Task: estimate the HISS result for monoclinic CoPt2Ni3 (010) (No. 8) (3.9 Å thick) (remark: doubtful: the run may have ended in a false, metastable or unconverged electronic or spin state).
Answer: maximum atom-resolved spin moment 2.526 μ_B

Q: What does r2SCAN meta-GGA give for an antimony dopant on a tellurium site in cubic Rb3TeF (No. 221) (1 in every 7 substituted) (remark: doubtful)?
A: The maximum atom-resolved spin moment is 0.697 μ_B.

Q: What does HSE06+D3(BJ) give for a two-dimensional crystal of triclinic CuV2F12 (No. 2) (layer count 1)?
A: The maximum atom-resolved spin moment is 0.849 μ_B.

Q: What does PBEsol+U give for As substituting for S (site 1 of 4) in CsCrP2S7 (C2) (1 in 28)?
A: The maximum atom-resolved spin moment is 3.152 μ_B.

Task: estimate the r²SCAN+rVV10 result for rhombohedral ZnMoF6 (11-20) (No. 148) (13.0 Å thick).
Answer: maximum atom-resolved spin moment 1.270 μ_B

Task: estimate the rev-vdW-DF2+U result for a (110) surface slab of K2NiO2 (t ≈ 11 Å, outermost Ni atoms replaced with Co).
Answer: maximum atom-resolved spin moment 2.465 μ_B

Task: estimate the HISS result for Nb substituting for Al (site 3 of 3) in Al4CO4 (Cmc21) (12.5% Nb) (remark: doubtful: differences from other cells or methods may come from unequal k-meshes, smearings or other settings).
Answer: maximum atom-resolved spin moment 0.943 μ_B

Q: What does r2SCAN meta-GGA give for rhombohedral MnNiF6 (No. 148)?
A: The maximum atom-resolved spin moment is 2.651 μ_B.

Q: What does r²SCAN+rVV10 give for monoclinic BaAgCrTe3 (No. 11)?
A: The maximum atom-resolved spin moment is 3.384 μ_B.

Q: What does HSE06 hybrid DFT give for CsCl-type UAs (110) (7.3 Å thick) (remark: doubtful: the result may have an error that comes from the set-up or the analysis)?
A: The maximum atom-resolved spin moment is 2.519 μ_B.

Task: estimate the HSE06 hybrid DFT result for orthorhombic Mo3VTe8 (No. 25) (remark: doubtful).
Answer: maximum atom-resolved spin moment 1.766 μ_B

Q: What does DFT-LDA give for rhombohedral KCrS2 (No. 160)?
A: The maximum atom-resolved spin moment is 3.297 μ_B.
Experimentally, KCrS2 (R-3m) has an ordered moment of 3.04 μB (for Cr, powder neutron diffraction).

Q: What does SOGGA11 give for triclinic Cu3Nb2O8 (No. 2) (remark: not the ground state; doubtful: the moment doesn't fit the electron count, so bands are partly filled on this k-mesh)?
A: The maximum atom-resolved spin moment is 0.613 μ_B.
As measured, it has an ordered moment of 0.69 μB (triclinic, polar helicoidal magnetic phase, powder, for Cu, 1.6 K).

Q: What does WC give for trigonal Cd12Zn4S4AsSe11 (No. 156) (remark: doubtful: the moment doesn't fit the electron count, so bands are partly filled on this k-mesh)?
A: The maximum atom-resolved spin moment is 0.219 μ_B.

Task: estimate the r²SCAN+D3(BJ) result for a hafnium dopant on an yttrium site in monoclinic NaYPO4F (No. 12) (1 in every 4 substituted) (remark: doubtful: differences from other cells or methods may come from unequal k-meshes, smearings or other settings).
Answer: maximum atom-resolved spin moment 0.502 μ_B

Task: estimate the PBEsol+U+SOC result for tetragonal K2MnCl4Br2 (No. 139).
Answer: maximum atom-resolved spin moment 3.557 μ_B and max. abs. orbital moment on a single atom 0.003 μ_B

Q: What does DFT (PBEsol) give for tetragonal Cs2VF4 (No. 139) (remark: not the ground state)?
A: The maximum atom-resolved spin moment is 2.338 μ_B.

Task: estimate the HSE06 hybrid DFT result for tetragonal IrCo2Pt (No. 129) (remark: doubtful: the result may owe much to the strain of another method's geometry).
Answer: maximum atom-resolved spin moment 2.276 μ_B

Task: estimate the DFT (PBEsol) result for the (110) surface of VMnAl2 (F-43m) (4.1 Å film).
Answer: maximum atom-resolved spin moment 1.859 μ_B

Q: What does HISS give for orthorhombic Gd2Te3 (100) (No. 62) (11.9 Å thick)?
A: The maximum atom-resolved spin moment is 7.083 μ_B.

Q: What does r2SCAN meta-GGA give for rhombohedral NiGeO3 (0001) (No. 148) (4.5 Å thick)?
A: The maximum atom-resolved spin moment is 1.588 μ_B.

Task: estimate the HSE06 hybrid DFT result for monoclinic Ni4ZnO5 (100) (No. 12) (12.8 Å thick) (remark: not the ground state).
Answer: maximum atom-resolved spin moment 1.738 μ_B

Task: estimate the r2SCAN meta-GGA result for rhombohedral GdAlO3 (No. 167).
Answer: maximum atom-resolved spin moment 6.757 μ_B
Measurements on GdAlO3 (Pnma) find an ordered moment of 6.1 μB (for Gd, below 0.83 of the Néel temperature, neutron diffraction).

Task: estimate the rVV10 result for a sheet of CuGeO3 (C2/m) (1 layer) (remark: not the ground state).
Answer: maximum atom-resolved spin moment 0.618 μ_B

Task: estimate the HSE06 hybrid DFT result for tetragonal Sr2Fe2OS2F2 (No. 139).
Answer: maximum atom-resolved spin moment 3.432 μ_B
Measurements on it find an ordered moment of 3.3 μB (for Fe, 12 K, neutron powder diffraction).

Task: estimate the DFT (PBEsol) result for matlockite-type GdOCl (100) (7.8 Å thick).
Answer: maximum atom-resolved spin moment 6.855 μ_B

Q: What does vdW-DF give for monoclinic NiWO4 (remark: not the ground state)?
A: The maximum atom-resolved spin moment is 1.566 μ_B.
Experimentally, NiWO4 (P2/c) has an ordered moment of 2.25 μB (single crystal, for Ni, single-crystal neutron diffraction).

Q: What does r2SCAN meta-GGA give for a germanium dopant on a boron site (site 1 of 2) in huntite-type YAl3B4O12 (1 in every 8 substituted) (remark: doubtful: differences from other cells or methods may come from unequal k-meshes, smearings or other settings)?
A: The maximum atom-resolved spin moment is 0.138 μ_B.

Q: What does r2SCAN meta-GGA give for a molybdenum dopant on a magnesium site in MgGeO3 ilmenite (1 in every 8 substituted) (remark: doubtful: differences from other cells or methods may come from unequal k-meshes, smearings or other settings)?
A: The maximum atom-resolved spin moment is 1.461 μ_B.

Q: What does TASK give for a neutral vacancy on the silver sublattice in monoclinic MgAgCl3 (No. 11) (40-atom simulation cell)?
A: The maximum atom-resolved spin moment is 0.087 μ_B.

Task: estimate the SOGGA result for dolerophanite (Cu2SO5) (remark: doubtful: the moment doesn't fit the electron count, so bands are partly filled on this k-mesh).
Answer: maximum atom-resolved spin moment 0.468 μ_B
When Cu2SO5 (C2/m) is measured, the ordered moment is 0.86 μB (monoclinic dolerophanite, for Cu, 1.5 K, neutron powder diffraction).

Q: What does r2SCAN meta-GGA give for orthorhombic FeF2 (No. 60) (remark: not the ground state)?
A: The maximum atom-resolved spin moment is 3.626 μ_B.
Measurements on FeF2 (P42/mnm) find an ordered moment of 4 μB (for Fe, 23 K).